As measured, unstrained TiO2 (P42/mnm) has a highest zone-centre phonon of 828 cm⁻¹ (300 K, polarised Raman).
Q: What does Buckingham (force field) give for rutile TiO₂ (-1.5% (001) biaxial strain) (remark: without LO-TO splitting)?
A: The highest zone-center phonon frequency is 915 cm-1.

Task: estimate the PET-OMat-S (machine-learned potential) result for Zn₂STe in P3m1, #156 (remark: without LO-TO splitting).
Answer: highest zone-center phonon frequency 273 cm-1

Q: What does PET-MAD-S 1.6 (machine-learned potential) give for KCo₂In₉ in P6/mmm, #191 (at p = 0.5 GPa) (remark: without LO-TO splitting)?
A: The highest zone-center phonon frequency is 268 cm-1.

In the lab, BaSi2 (orthorhombic, Pnma) shows a highest zone-centre phonon of 486 cm⁻¹ (film, Raman microscopy).
Task: estimate the MACE-MPA-0 (machine-learned potential) result for EuGe2-type BaSi₂ (+3% [112̄0]/[0001] shear strain) (remark: without LO-TO splitting).
Answer: highest zone-center phonon frequency 351 cm-1